Computed values

[DFT (PBEsol)] Hf-Ti-Ta-Pd compound HfTiTaPd [P4mm, No. 99], (110) surface plane, 4.6 Å thin film: density of states within about 0.2 eV of the Fermi level = 1.334 states/eV per atom
[hybrid DFT (HSE06)] MnGa2O4 (manganese gallate) [I-4, No. 82]: calculated widest gap near the Fermi level = 2.683 eV, calculated gap between filled and empty levels = 2.683 eV, largest spin moment on one atom = 4.302 μB [measured: MnGa2O4 (spinel, Fd-3m): ordered moment = 3.6 μB (for Mn, Mn2+ on tetrahedral A sites, neutron diffraction)]
[hybrid DFT (HSE06)] ordered Hf2Ge0.5Si0.5 [P4/mcc, No. 124], Ti_Hf center, 1 out of 16: density of states within about 0.4 eV of the Fermi level = 0.309 states/eV per atom
[N12] Cd2S4SeZn3(100) [I-4m2, No. 119], 7.9 Å thin film: ionization potential = 5.7 eV
[hybrid DFT (HSE06)] Ti-Ir-Rh compound Ti2IrRh [Cmcm, No. 63], (001) surface plane, 6.4 Å thin film: density of states within about 0.2 eV of the Fermi level = 0.600 states/eV per atom
[DFT (r2SCAN)] AsCa2CdSb(100) [Cmc21, No. 36], 4.4 Å thin film: ionization potential = 3.8 eV
[hybrid DFT (HSE06)] Ga2Te5 (digallium pentatelluride) [I4/m, No. 87], Rh_Ga center, 1 out of 8: calculated widest gap near the Fermi level = 1.082 eV, calculated gap between filled and empty levels = 1.082 eV [measured: Ga2Te5 (I4/m): smallest direct gap = 1.36 eV (film, optical absorption corrected for scattering)]
[HSE06+D3(BJ)] ordered GaTe0.5Se0.5 [P-1, No. 2], neutral V_Te center (site 2 of 2), 32-atom cell, μ_i = μ_i(pure element) (remark: doubtful: it includes the strain energy of another functional's geometry): formation energy = 3.3 eV
[hybrid DFT (HSE06)] Cl5Cs2FIr(100) [I4mm, No. 107], 3.6 Å thin film: calculated band gap = 1.7 eV
[PET-OMAD-S (machine-learned potential)] CdMgSSe(110) [P4/mmm, No. 123], 13.6 Å thin film: surface energy = 0.3 J/m2
[DFT (PBEsol)] yttrium nickel germanide YNi2Ge [P63/mmc, No. 194], (10-10) surface plane, 10.5 Å thin film: work function = 3.5 eV
[MACE-MPA-0 (machine-learned potential)] CLiO2 [P21/c, No. 14], neutral V_C center, 32-atom cell, μ_i = μ_i(pure element): formation energy = 3.7 eV